With DFT-HSE06, we obtain for Be2SbN3 [Cmc2_1] a calculated E_gap of 3.23 eV.
Calculations on Mn2IrRh2PtAl2 [P-4m2] with DFT-r2SCAN yield a density of 11.36 g cm⁻³, an avg. NN distance r_NN of 2.608 Å, a cell parameter a of 4.277 Å, a length of lattice vector c of 6.049 Å and an average distance from the Rh site to its 8 nearest neighbors of 2.619 Å.
With DFT-PBEsol, we obtain for Ba2Bi2O7 [Imma] a mean atomic volume of 16.3 Å^3/atom.
Calculations on Ga2Si2O7 [C2/m] (under uniaxial strain of -2.4% in the [001] direction) with PET-OMat-S (machine-learned potential) yield an energy relative to the unstrained structure of 4.375 meV atom⁻¹ and a uniaxial tensile stress (negative in compression) of -5.251 GPa.
With DFT-PBEsol, we obtain for Ba2SrY3Ag3Al3 [Imm2] a DOS near E_F (about ±0.4 eV) of 0.743 states/eV per atom.
Calculations on MoPd5 [Cmmm] with DFT-r2SCAN yield a cell parameter a of 3.922 Å, a b of 11.65 Å, a length of lattice vector c of 3.911 Å, a density of 11.67 g cm⁻³ and an avg. NN distance r_NN of 2.707 Å.
With DFT-PBEsol, we obtain for Cs2CuBrCl6 [I4/mmm] an elastic stiffness coefficient c33 of 34.46 GPa, an elastic stiffness coefficient c44 of 4.72 GPa, a Poisson's ratio (Voigt–Reuss–Hill average) of 0.304, a polycrystalline P-wave velocity of 2.686 km/s, a transverse wave speed c_T in a polycrystalline solid of 1.426 km/s and an elastic Debye temperature θ_D of 154.3 K.
With DFT-HSE06, we obtain for YMn3Zn9 [C2/m] (remark: not the ground state) a magnetic moment of 0.91 Bohr magnetons per atom.
Calculations on MgAuBi [P63/mmc] with PET-OMAD-S (machine-learned potential) yield a mean atomic volume of 22.3 Å^3/atom.
Calculations on SrLaF5 [C2/c] with DFT-HSE06 yield a mean atomic volume of 15.3 Å^3/atom.
With rVV10, we obtain for C2H2N4O12 [P2_1/c] (+2.4% (010) biaxial strain) a mean atomic volume of 11.6 Å^3/atom. In experiments on unstrained C2H2N4O12 (P21/c), the volume is 11.43 Å³/atom (173 K, diffraction).
Calculations on Hf4PtGa [I422] with DFT (LDA) (remark: doubtful: it includes the strain energy of another functional's geometry) yield an enthalpy of formation of -0.56 eV per atom.
Calculations on La2Cu2AlInGa4 [Pmm2] with DFT-PBEsol yield an incompressibility of 86 GPa.
With Stillinger-Weber (force field), we obtain for Cd4Zn4Se7Te [Pmm2] (remark: without LO-TO splitting) a highest Γ-point phonon frequency of 312 1/cm.
With MGGAC, we obtain for Ta3WB3 [R3m] (under 12 GPa pressure) a DOS near E_F (about ±0.2 eV) of 0.367 states/eV per atom.
Calculations on BaCaPb [Pnma] (under 2 GPa pressure) with DFT-HSE06 yield a calculated E_gap of 0.57 eV.